Computed values

According to PBEsol, rhombohedral Hg2SeTe (R3m, No. 160) (under 6 GPa) has a volume change of -9.641 %.
According to HSE06@PBE, calcite-type GaBO3 (R-3c) (-0.5% uniaxial strain along [1-100]) has a calculated Eg^dir of 6.067 eV.
At the HSE06@PBE level, trigonal rubidium hexafluorostannate (Rb2SnF6) (P-3, No. 147) (shear strain of +5.4% between the [0001] and [1-100] directions) shows a calculated Eg of 7.48 eV.
According to PBE, orthorhombic SnSi5 (Cmc21, No. 36) (remark: doubtful: the gap is so narrow that the bands may be inverted) has a me* of 0.24 mₑ.
According to PBE, SiC (P3m1) has a V/N of 10.5 Å3/atom. When SiC (R3m) is measured, the volume is 10.33 Å³/atom (diffraction).
According to PET-OMat-S (machine-learned potential), monoclinic Al4P3As (Pm, No. 6) has a Voigt–Reuss–Hill shear modulus of 44.75 GPa, a Hill-averaged Young's modulus of 112.9 GPa, a maximum phonon frequency at Γ (simulation cell) of 431.7 cm^-1 and an energy relative to the ordered Amm2 structure of -0.681 meV atom⁻¹.
According to PBEsol, ScInGaN3 (Cm) (-1.6% biaxial strain in the (100) plane) has an E(ε) − E(0) of 5.848 meV atom⁻¹ and an avg. in-plane stress (+ = tension) of -4.082 GPa.
At the HSE06@PBE level, monoclinic Ga3AlP3As (Cm, No. 8) (biaxially strained by +2.4% in the (001) plane) shows a calculated Eg of 1.89 eV.
According to r²SCAN, rhombohedral Sc2GaAlO6 (R3, No. 146) has a ΔEf of -3.25 eV per atom.
According to PET-OMat-S (machine-learned potential), trigonal Zn2SeTe (P3m1, No. 156) has a V/N of 26.6 Å3/atom.
According to PBEsol, hexagonal TaW2N3 (P-62c, No. 190) has a D(E) averaged from about 0.4 eV below to about 0.4 eV above EF of 0.435 states/eV per atom.
At the MACE-MPA-0+D3(BJ) (machine-learned potential) level, hexagonal tin dioxide (SnO2) (P6422, No. 181) shows a V/N of 22.5 Å3/atom. Measurements on SnO2 (P42/mnm) find a volume of 11.92 Å³/atom (diffraction).